First-principles data

Within PBEsol, SrPbTi2O6 [Pmm2] (remark: doubtful) is found to have a directional harmonic mean hole mass ⟨1/mh*⟩⁻¹ of 0.963 mₑ.
VCuGa2 [P4/mmm] was studied in PBEsol, where its elastic stiffness c13 equals 109.3 GPa, its elastic stiffness c33 equals 236.9 GPa, its elastic stiffness c44 equals 88.38 GPa, its orientationally averaged unscreened plasma frequency equals 4.146 eV, its ab-plane unscreened plasma frequency equals 4.044 eV and its intraband plasma frequency ωp (E ∥ c) equals 4.342 eV.
MgSn2 [C2/m] was studied in PET-OMat-S (machine-learned potential) (remark: doubtful: it relaxed to a cell whose proportions differ from the given one's by over 8%), where its atomic volume equals 26 Å^3/atom.
MgBi2 [I4122] was studied in HSE06, where its theoretical lowest direct bandgap equals 0.650 eV.
Within r2SCAN, ZrIrPtZn [I-4m2] is found to have an atomic volume of 16 Å^3/atom.
Within N12-SX, BaMgPF [P4/nmm] is found to have a theoretical lowest direct bandgap of 2.318 eV.
Within HSE06, SrPdSn2Si [I4mm] is found to have a bulk elastic modulus of 72 GPa.
Within LDA, Al4NP3 [P3m1] is found to have an atomic volume of 17 Å^3/atom.
Within HSE06, Ba2LaRuO6 [R-3] (-1.5% biaxial strain in the (0001) plane) (remark: not the ground state) is found to have a strain perpendicular to the (0001) plane of 2.051 %.
Within r2SCAN, Na2AuCuSe2 [C2/m] (remark: doubtful: two programs disagree under PBEsol) is found to have an orientationally averaged electronic relative permittivity εr,∞ of 6.706 and a directionally averaged long-wavelength refractive index of 2.590.
Within PBEsol, Ga3BP3Sb [P3m1] (remark: without LO-TO splitting) is found to have a maximum zone-center phonon frequency (no LO-TO splitting) of 552 cm⁻¹.
Within r²SCAN+D3(BJ)-ATM, BaHfAs2O8 [C2/m] (remark: doubtful) is found to have an electron band mass of 0.50 mₑ.
Within r²SCAN+D3(BJ)-ATM, BaO4I2 [Ccce] (remark: doubtful) is found to have a total (electronic + ionic) dielectric constant of 8.
Al3BP2As2 [Pmm2] was studied in r²SCANh, where its theoretical lowest direct bandgap equals 1.496 eV.
Within r2SCAN, Ga2O3 [R3m] is found to have an atomic volume of 10 Å^3/atom. Experiment gives Ga2O3 (C2/m) a volume of 10.44 Å³/atom (273 K, diffraction).
LaRhF6 [R-3] was studied in DSH, where its theoretical lowest direct bandgap equals 8.537 eV.
Within PET-MAD-S 1.6+D3(BJ) (machine-learned potential), CsRb2Ir3S6 [Cm] ((001) biaxial strain, ε = -2%) is found to have a min. optical phonon freq. at Γ (imag. as negative) of 70.67 cm⁻¹.
Au3BiTe4 [C2/m] was studied in r2SCAN (remark: without LO-TO splitting), where its maximum zone-center phonon frequency (no LO-TO splitting) equals 167 cm⁻¹.
Within rSCAN, Si3Ge2Sn [I-4m2] is found to have a theoretical band gap of 0.4 eV.
Within HSE06, SrBi2S6 [P-31m] is found to have a theoretical band gap of 0.6 eV.
Within AM05+SOC, Ta3Ru [Fm-3m] (using the Ta3Nb cell parameters) is found to have a density of states N(E) averaged over approximately EF ± 0.2 eV of 0.612 states/eV per atom and an average band velocity magnitude at EF of 4.724 10⁵ m/s.
ordered Sn0.75Si0.25S2 [P-4] was studied in PBEsol, where its enthalpy of formation equals -0.4 eV per atom.
Within r2SCAN, KIn4I5 [I4/m] is found to have a directional harmonic mean hole mass ⟨1/mh*⟩⁻¹ of 0.484 mₑ.
ordered SiTe0.5S1.5 [C2] was studied in r2SCAN, where its electron band mass equals 0.50 mₑ.